formula & space group & system & functional & result & expt. \\
\hline
Zn3PSb & Pmm2 & -1.2% biaxial strain in the (001) plane & DFT-LDA & electronic density of states near the Fermi level (within about 0.2 eV) 0.172 states/eV per atom; mean in-plane stress σ∥ (positive = tensile) -1.294 GPa & - \\
CaCsI2Br & Pmmm & -2% isotropic strain within the (001) plane & GGA-PBEsol & d_max from Br to its first coordination shell 2.718 Å; out-of-plane strain normal to (001) 1.318 % & - \\
alpha-tungsten disilicide & - & -3% uniaxial deformation along [100], cell otherwise fixed & WC & electronic density of states near the Fermi level (within about 0.2 eV) 0.100 states/eV per atom & - \\
PdGd2BaO5 & P4/mbm & - & PBE+U & magnetization M 1.56 μB per atom & - \\
Ba2FeSnO6 & P4/mmm & -2.25% uniaxial strain along [001] & PET-OMat-S (machine-learned potential) & energy difference ΔE with respect to the unstrained lattice 4.231 meV atom⁻¹; uniaxial stress σ (positive in tension) -4.398 GPa & - \\
GaScYN3 & I4mm & - & r²SCAN & calculated lowest direct band-gap energy E_dir 1.040 eV & - \\
FeZnF5 & P-1 & - & PBE+U & magnetization M 0.00 μB per atom & - \\
Sn2ZnNa6 & C2/m & - & PBE+D3(BJ) & electronic density of states near the Fermi level (within about 0.2 eV) 0.104 states/eV per atom & - \\
cobalt chromite & F-43m & -0.75% isotropic strain within the (111) plane & rigid-ion Morse (force field) & volume 10.4 Å³/atom & unstrained CoCr2O4 (Fd-3m): volume = 10.34 Å³/atom (diffraction) \\
ReMo2TaS8 & Pmm2 & -1% isotropic strain within the (010) plane & r²SCAN+D3(BJ) & d_max from S to its first coordination shell 2.430 Å; out-of-plane strain normal to (010) 0.126 % & - \\
ordered CaHf0.5Zr0.5S3 & R3 & - & GGA-PBE & a-axis length 6.798 Å; lattice parameter c 17.93 Å; crystal density 3.765 g/cm3; mean nearest-neighbour distance 2.604 Å; distance from calcium to the closest atom in its first coordination shell 2.731 Å; d_max from Ca to its first coordination shell 2.919 Å & - \\
GeSi5C6 & P31m & -0.5% biaxial strain in the (10-10) plane & GW (G₀W₀@PBE) & calculated energy gap 3.16 eV & - \\